{"formula": "SiSTe", "sg": "R-3m", "case": "+1.5% biaxial strain in the (0001) plane", "xc": "vdW-DF3-opt2", "theoretical energy gap [eV]": 0.00}
{"formula": "Ga3AlAs2Sb2", "sg": "Pmm2", "case": "same cell size and shape as Ga3AlP2Sb2", "xc": "GW (G₀W₀@HSE06)", "theoretical energy gap [eV]": 1.19}
{"formula": "Rh2Cu3Al3", "sg": "P-62m", "xc": "DFT-HSE06", "theoretical energy gap [eV]": 0.00}
{"formula": "Ti4Si3Pd", "sg": "P4/mmm", "xc": "DFT-HSE06", "theoretical energy gap [eV]": 0.00}
{"formula": "FeS", "sg": "P6_3/mmc", "experiment": "FeS (P-62c): band gap 0.1 eV (p-type)", "xc": "DFT-PBEsol", "theoretical energy gap [eV]": 0.00}
{"formula": "KAg2VO4", "sg": "I-42m", "xc": "r2SCAN0", "theoretical energy gap [eV]": 3.64}
{"formula": "AlB4N5", "sg": "Imm2", "xc": "TASK", "theoretical energy gap [eV]": 4.44}
{"formula": "AgCNS", "sg": "C2/c", "experiment": "AgCNS (C2/c): band gap 3.4 eV (powder, nanostructure, diffuse reflectance)", "xc": "DD-RSH-CAM", "theoretical energy gap [eV]": 4.47}